Simulation summary

At the DFT-PBE level, the (001) facet of Pt₂Cu (I4/mmm) shows an E_surf of 1.8 J/m².
At the DFT-r2SCAN level, Mg₂ThN₂ (P3̄m1) shows a cell volume per atom of 14 Å3/atom.
At the r²SCAN+rVV10 level, the (100) facet of Ru₂TiSb (I4/mmm) shows an E_surf of 1.4 J/m².
According to DFT-PBE, YAl2Ge2 (P-3m1) has an E_f of -0.4 eV atom⁻¹.
According to r²SCAN+rVV10, tetragonal dimolybdenum boride (I4/mcm) has a cell volume per atom of 12 Å3/atom. As measured, it has a volume of 12.15 Å³/atom (diffraction).
At the r²SCAN+rVV10 level, LiZr₂Te₃ (P6₃/mmc) shows a mass per unit volume of 6.50 g cm⁻³, an E_compound − E_competing phases of 50 meV per atom, an atomisation energy per atom of 4.57 eV atom⁻¹ and a D(E_F) of 0.62 per eV per atom.
According to DFT-r2SCAN, the (211) facet of Sc₃ZnO (Pm3̄m) has an E_surf of 1.7 J/m².
At the PBE electron-phonon scattering with PBE bands corrected to HSE06, in an energy-diffusion equation level, a 5-µm-thick 2H-AlN drift layer doped to 3 × 10¹⁶ cm⁻³ shows an electron drift velocity at the breakdown field of 0.719 10⁷ cm/s.
According to r²SCAN+rVV10, CrTh₂N₃ (Immm) has a magnetization M of 0.0 Bohr magnetons per atom.
At the VASP (rev-vdW-DF2) level, ATS-SiO₂ (380 K, 1 bar) (5% Cl2 in N2, emptied to 0.02 bar) shows a deliverable capacity of 0.0624 mmol/g.
According to DFT-r2SCAN, B33 ZrNi has a cell volume per atom of 17 Å3/atom. In experiments on ZrNi (Cmcm), the volume is 16.65 Å³/atom (diffraction).
At the r²SCAN+rVV10 level, beta-gallium(II) sulfide (P6₃/mmc) shows a computed energy band gap of 1.9 eV. When it is measured, the band gap is 2.59 eV (hexagonal, indirect).
According to DD-r²SCANH with spin-orbit coupling, NaLiWO₄ (P4₁22) has a minimum direct energy gap less the fundamental gap with the dielectric-dependent hybrid DD-r²SCANH of 0.00 eV.
At the DFT-r2SCAN level, Si: the Si(001) surface with 2 Sn and 2 H added, structure 6077a4 shows an E − E_initial of -0.69 eV.
According to HSE (33% exact exchange) with PBEsol spin-orbit shift, ZnTe with 10^16.7 copper dopant atoms per cubic centimetre, synthesized at 925 °C with the anion share set to 0.79 has an acceptor level measured from the valence-band edge of 0.0978 eV.
According to r²SCAN+rVV10, příbramite (copper antimony diselenide) (Pnma) has an E_f of -0.2 eV atom⁻¹. In the lab, CuSbSe2 (Pnma) shows a formation enthalpy of -98.5 kJ/mol (298 K, EMF).